Compound	Symmetry	Case	Functional	Remark	Result	observed
MgCd2SeSTe	Cm	biaxial ε_∥ = +2%, (001) plane	HSE06	-	a-axis lattice constant 14.65 Å; cell parameter along the b axis 4.436 Å; lattice parameter c 5.991 Å; crystal density 4.598 g/cm^3; average nearest-neighbor distance 2.581 Å; minimum first-shell coordination distance d_min of Mg 2.467 Å	-
HgMg4Se2Te3	R3m	-	r²SCAN	-	crystal density 4.476 g/cm^3; average nearest-neighbor distance 2.699 Å; a-axis lattice constant 4.448 Å; lattice parameter c 54.47 Å; average of the 4 shortest interatomic distances from the Mg site 2.718 Å	-
YWN3	Pm	biaxial ε_∥ = -1.2%, (001) plane	B1WC	-	calculated band gap 1.80 eV	-
CsLuSSe	R3m	-	HSE06	-	E_f -1.91 eV/atom	-
Sn3Ge3Si2	P3m1	-	PBEsol	-	E_f 0.09 eV/atom	-
Pb2AlNbO6	Fm-3m	on the lattice of Ba2AlNbO6	N12-SX	-	calculated band gap 3.92 eV	-
Na2HfTeO6	R-3	-	TASK	-	conduction-band effective mass 0.50 m₀	-
Cd2Si2AsN3	C2	-	PET-OMat-S (machine-learned potential)	doubtful: it relaxed to a cell whose proportions differ from the given one's by over 8%	E_f -0.36 eV/atom	-
Rh4SiP	R-3m	-	r²SCAN	-	N(E) within ~0.2 eV of E_F 0.449 states/eV per atom; direction-averaged ω_p 7.143 eV; ab-plane unscreened plasma frequency 7.031 eV; bare c-axis plasma frequency ω_p,c 7.361 eV; ρ_0λ averaged over transport directions 7.649 10⁻¹⁶ Ω m²; basal-plane resistivity scaling figure of merit (ρ_0λ) 7.900 10⁻¹⁶ Ω m²	-
strontium pyrotantalate (Sr2Ta2O7)	Cmcm	strained +2.25% in shear between [100] and [001]	RS-DDH	-	calculated band gap 5.15 eV	unstrained Sr2Ta2O7 (Cmcm): band gap 4.6 eV
Ti6Al3CN2	C2/m	on the lattice of Hf6Al3CN2	HSE06	-	N(E) within ~0.4 eV of E_F 0.483 states/eV per atom	-
CaMg3Zn	I4mm	-	AM05	-	N(E) within ~0.2 eV of E_F 0.607 states/eV per atom	-
KPdO6Br	P312	-	optB88-vdW	-	volume per atom 14.7 Å3/atom	-
In4AlSb4As	Imm2	-	SevenNet-l3i5 (machine-learned potential)	-	volume per atom 33.7 Å3/atom	-
C2Cl4S2	P21/c	-	LDA	without LO-TO splitting	highest optical phonon frequency at Γ 843 cm-1	-
TaRhNiLi	I-4m2	-	PBEsol	-	E_f -0.27 eV/atom	-
HfMo2SiC4	P3m1	on the lattice of TiMo2SiC4	MN15-L	-	N(E) within ~0.2 eV of E_F 0.192 states/eV per atom	-
PdNi2AgSn2	Cmmm	+2.4% biaxial strain in the (100) plane	r²SCAN	-	calculated band gap 0.00 eV	-
InGaAl2Sb4	P-4m2	-	r²SCAN	-	crystal density 4.904 g/cm^3; average nearest-neighbor distance 2.695 Å; a-axis lattice constant 4.435 Å; lattice parameter c 12.49 Å; average of the 4 shortest interatomic distances from the Sb site 2.713 Å	-
Ta2FeCoNi4	Cmmm	-	PBEsol	-	N(E) within ~0.2 eV of E_F 0.911 states/eV per atom; spin polarisation in the vicinity of the Fermi level -56.68 %; highest spin moment of any atom 1.534 μ_B	-
Hf2Ti2O	P4/mmm	+2% uniaxial strain along [110]	PET-OMAD-S (machine-learned potential)	-	volume per atom 15.8 Å3/atom	-
MgZnSe2	R3m	(0001) in-plane biaxial strain of -3.6%, no out-of-plane cell relaxation	evGW0@r2SCAN	-	calculated band gap 3.61 eV	-
Zr3C2Si	P63/mmc	-	PET-MAD-S 1.6 (machine-learned potential)	-	Voigt–Reuss–Hill shear modulus 92.68 GPa; VRH Young's modulus 233.7 GPa; C11 278.4 GPa; C12 112.5 GPa; C13 113.8 GPa; C33 231.8 GPa	-
TiV3C2N2	I4/mmm	-	r2SCAN-L	doubtful: it includes the strain energy of another functional's geometry	E_f -1.02 eV/atom	-
In2SnS	I-42d	-	PET-OMAD-S (machine-learned potential)	-	volume per atom 30.5 Å3/atom	-
MgAlGaSnAs4	I-4	pressurized to 4 GPa	PBEsol	without LO-TO splitting	highest optical phonon frequency at Γ 355 cm-1	-
NiFe5	P2/m	-	HSE06	-	volume per atom 12.4 Å3/atom	-
Zr3Mn3Co3SiGe2	Imm2	-	r2SCAN-L	doubtful: it includes the strain energy of another functional's geometry	E_f -0.27 eV/atom	-
LaPtGe2Al	I4mm	-	HSE06	-	calculated band gap 0.00 eV	-
aluminium nitride (AlN)	R3m	-	PBEsol	-	volume per atom 10.5 Å3/atom	AlN (P63mc): volume 10.43 Å³/atom (diffraction)
pentacopper silicide (Cu5Si)	Cmmm	-	vdW-DF2	-	N(E) within ~0.2 eV of E_F 0.332 states/eV per atom	-
CoNiGeSi3	R3m	-0.8% uniaxial deformation along [0001]	HSE06	-	volume per atom 13.0 Å3/atom	-